DFT (r2SCAN) gives LaAsO4 (I41/amd) (at 16 GPa) (remark: without LO-TO splitting) a top optical phonon of 946 cm-1.
SevenNet-l3i5 (machine-learned potential) gives FeSi-type RuSi a lowest optical phonon at the zone centre (negative if imaginary) of 123.1 cm⁻¹.
DFT (PBEsol) predicts that LuYFe4 (F-43m) has a density of states within about 0.2 eV of the Fermi level of 0.929 states/eV per atom, a spin polarisation near the Fermi level of 10.41 % and a largest spin moment on one atom of 1.658 μB.
DFT (PBEsol) gives rock-salt TiC (Fm-3m) (+1.5% biaxial strain in the (001) plane, other dimensions held) (remark: without LO-TO splitting) a top optical phonon of 534 cm-1.
PBE+U predicts that KFeZrF7 (Cmcm) has a calculated gap between filled and empty bands at the mesh's k-points, which can be wider than the band gap (0 if under 0.1 eV) of 4.07 eV.
DFT (PBE) predicts that In2CO (P-6m2) has a lowest optical phonon at the zone centre (negative if imaginary) of 106.4 cm⁻¹.
revPBE predicts that rock-salt LaSb (Fm-3m) (remark: without LO-TO splitting) has a top optical phonon of 119 cm-1.
DFT (PBE) gives WReSeTe3 (P3m1) a density of states within about 0.2 eV of the Fermi level of 0.542 states/eV per atom.
DFT-LDA gives TiTaSi4 (F222) a density of states within about 0.2 eV of the Fermi level of 0.249 states/eV per atom.
SCAN gives AgIn (P3m1) a mean Fermi velocity of 9.868 10⁵ m/s.
DFT (PBEsol) predicts that Sr3P4 (Fdd2) (on the lattice of Sr3As4) has a mean distance to the nearest neighbour of 2.615 Å and a mean distance from the P site to its first shell of neighbours of 2.277 Å.
DFT-LDA predicts that Al4Te2SeS (P3) (remark: doubtful: it includes the strain energy of another functional's geometry) has an energy of formation of -0.5 eV/atom.
DFT (PBEsol) predicts that CdZn3S3Se (P3m1) (+1.5% biaxial strain in the (0001) plane) has a strain normal to the (0001) plane of -0.996 %.
Tersoff (force field) gives wurtzite SiGe (uniaxially strained by -1.5% along [1-100]) (remark: without LO-TO splitting) a top optical phonon of 457 cm-1. Experimentally, Si0.5Ge0.5 (diamond-type random alloy, Fd-3m) has a highest zone-centre phonon of 490 cm⁻¹ (film, 300 K, Raman scattering).
SevenNet-l3i5 (machine-learned potential) gives InAl2Sb3 (P3m1) (uniaxially strained by +0.5% along [0001]) a lowest optical phonon at the zone centre (negative if imaginary) of 32.12 cm⁻¹.
PET-OMat-S (machine-learned potential) gives WSiC2 (P63mc) a volume of 12 Å³/atom.
DFT (PBEsol) gives IrMn (P4/mmm) (-3% uniaxial strain along [110]) a density of states within about 0.2 eV of the Fermi level of 0.962 states/eV per atom, a mean Fermi velocity of 4.941 10⁵ m/s and a spin polarisation near the Fermi level of 11.65 %.
rigid-ion Morse (force field) gives ZrSiO4 (P21) a volume of 10 Å³/atom. When ZrSiO4 (I41/amd) is measured, the volume is 10.90 Å³/atom (diffraction).
MACE-MPA-0 (machine-learned potential) gives Sr2CuTl2O6 (Cmce) (remark: without LO-TO splitting) a top optical phonon of 577 cm-1.
DFT (r2SCAN) gives InGaAl4As6 (C222) (+2.4% (001) biaxial strain, out-of-plane dimension fixed) a hole mass (harmonic mean over directions) of 0.201 m_e, an energy relative to the unstrained cell of 13.09 meV/atom and a mean in-plane stress, positive in tension of 3.536 GPa.
PET-OMAD-S (machine-learned potential) predicts that BaHfPt2 (Amm2) has an energy of formation of -0.6 eV/atom.
DFT (r2SCAN) predicts that TaNbC (P3m1) (under biaxial strain of +4.5% in the (10-10) plane) has an energy relative to the unstrained cell of 74.24 meV/atom and a mean in-plane stress, positive in tension of 17.89 GPa.
DFT (r2SCAN) predicts that SnTe2 (Fd-3m) has a density of states within about 0.4 eV of the Fermi level of 0.548 states/eV per atom.
GFN1-xTB (tight binding) predicts that TiO2 (Fd-3m) (under biaxial strain of -1.5% in the (001) plane) has an energy relative to the unstrained cell of 1.726 meV/atom and a mean in-plane stress, positive in tension of -0.876 GPa.
PBE+D3(BJ) predicts that VSnSe4 (P3m1) has an energy of formation of -0.4 eV/atom.
MACE-MPA-0 (machine-learned potential) predicts that LaIr3Ge2 (P6/mmm) (uniaxially strained by +1.5% along [1-100]) has an energy relative to the unstrained cell of 3.025 meV/atom and a uniaxial stress, positive in tension of 3.581 GPa.
PET-OMat-S (machine-learned potential) gives K2LiInCl6 (P4/mmm) a lowest optical phonon at the zone centre (negative if imaginary) of -29.89 cm⁻¹.
MACE-MPA-0+D3(BJ) (machine-learned potential) gives CdMgSSe (R3m) a volume of 26 Å³/atom.
DFT-LDA gives FeCoB (Ima2) (+1.5% (001) biaxial strain, out-of-plane dimension fixed) (remark: doubtful) a density of states within about 0.2 eV of the Fermi level of 0.777 states/eV per atom.
DFT-LDA gives In3GaAl2N6 (P3m1) (+1.5% (10-10) biaxial strain, out-of-plane dimension fixed) a calculated smallest direct gap of 0.179 eV.
PET-OMAD-S (machine-learned potential) predicts that Ta3Nb3Pb2 (R32) (-1.2% biaxial strain in the (0001) plane) has a volume of 19 Å³/atom.
hybrid DFT (HSE06) predicts that NaMgAs (P4/nmm) (uniaxially strained by -1% along [100]) has a calculated smallest direct gap of 1.774 eV.